First-principles data

LDA run on ordered Sn0.0625Ge0.0625Si0.875 in R3m, No. 160, neutral vacancy on the Si sublattice (V_Si) (site 7 of 14), periodic cell with 48 atoms finished: calculated gap between filled and empty levels = 0.000 eV
EV93 run on KCeSe4 in P4/nbm, No. 125, (100) slab, 9.4 Å slab finished: magnetic moment = 0.17 μB per atom
PBEsol run on GdAl2Si2 in P-3m1, No. 164 finished: lattice constant a = 4.179 Å, lattice constant c = 6.550 Å; vs expt.: a = 4.194, c = 6.651 Å (diffraction)
r²SCAN+SOC run on ScZn2Ga in P4/mmm, No. 123, substitutional Ge impurity at the Ga site (Ge_Ga), with 25% germanium finished: density of states within about 0.4 eV of the Fermi level = 0.424 states/eV per atom
r2SCAN run on ordered Mg0.2Cd0.8S0.4Se0.6 in Cm, No. 8, substitutional P impurity at the S site (P_S) (next to 4 Cd), site fraction 1/6 finished: substitution energy = 2.54 eV
PBEsol+SOC run on wurtzite-derived Zn3MoN4, substitutional C impurity at the N site (C_N) (site 2 of 3), site fraction 1/16 finished: net spin moment of the cell = 0.997 μB, largest spin moment on one atom = 0.204 μB, largest orbital moment on one atom, in size = 0.001 μB
PBEsol run on InTeS2 in R-3m, No. 166 finished: lattice constant a = 3.770 Å, lattice constant c = 24.28 Å, density = 5.108 g/cm³, mean distance to the nearest neighbour = 2.609 Å, shortest distance between two atoms = 2.609 Å
HSE06 run on TlLaCu2Cl6 in R-3, No. 148 finished: median energy of the optical transitions = 9.550 eV
PBEsol run on Zr6NO in R-3, No. 148, neutral vacancy on the N sublattice (V_N), 32-site supercell, all Δμ = 0 relative to the elemental phases finished: formation energy = 4.12 eV
SCAN+rVV10 run on BaRhCu2 in R-3m, No. 166, (11-20) slab, 8.5 Å slab finished: density of states within about 0.2 eV of the Fermi level = 0.517 states/eV per atom
HSE06 run on FrZnI3 in Cmc21, (010) surface, 7.4 Å film finished: electron affinity = 2.23 eV
optB88-vdW run on eta-Nb3Cr3C (remark: doubtful: the average over energy may be far from the value at the Fermi level itself, and can even change the other way) finished: density of states within about 0.4 eV of the Fermi level = 0.870 states/eV per atom